Computed values

| formula | space group | case | theory | remark | result | measured |
|---|---|---|---|---|---|---|
| orthorhombic Co2Zn2GaSn | Amm2 | - | PBEsol | - | volume per atom 15.4 A^3/atom | - |
| trigonal Ta3TiC2Si2 | P3m1 | - | PET-OMat-S (machine-learned potential) | - | lowest zone-center optical phonon frequency (negative if imaginary) 77.19 cm^-1 | - |
| tetragonal Mo3GeSi5 | I4mm | biaxially strained by +2% in the (110) plane, cell otherwise fixed | r2SCAN | - | density of states within about 0.2 eV of the Fermi energy 0.079 states/eV per atom; strain energy E_s 17.93 meV/atom; direction-averaged in-plane stress σ_ip (positive for tension) 10.04 GPa | - |
| orthorhombic Ru3Zn | Imm2 | - | r2SCAN | doubtful: it includes the strain energy of another functional's geometry | formation energy per atom 0.12 eV atom⁻¹ | - |
| monoclinic C5H5NO3S | P21/c | pressure: 4 GPa | PET-OMat-S+D3(BJ) (machine-learned potential) | - | volume per atom 8.4 A^3/atom | C5H5NO3S (P21/c) at ambient pressure: volume 10.26 Å³/atom (298 K, diffraction) |
| orthorhombic TiMoGe | Pnma | - | r2SCAN | - | maximum first-shell bond length around germanium 2.825 angstrom | - |
| HfFe2Pd9 | P4/mmm | - | PBEsol | - | C13 164.0 GPa; C33 266.0 GPa; C44 110.1 GPa; maximum local spin moment 3.385 μ_B; Poisson's ratio ν_H in the Hill approximation 0.321; polycrystalline longitudinal elastic wave velocity v_l 5.084 km s⁻¹ | - |
| Sr2Ta3O8 | C2/m | - | r2SCAN | doubtful: a missing or small moment may come from starting with too little spin, or none | density of states within about 0.4 eV of the Fermi energy 0.299 states/eV per atom | - |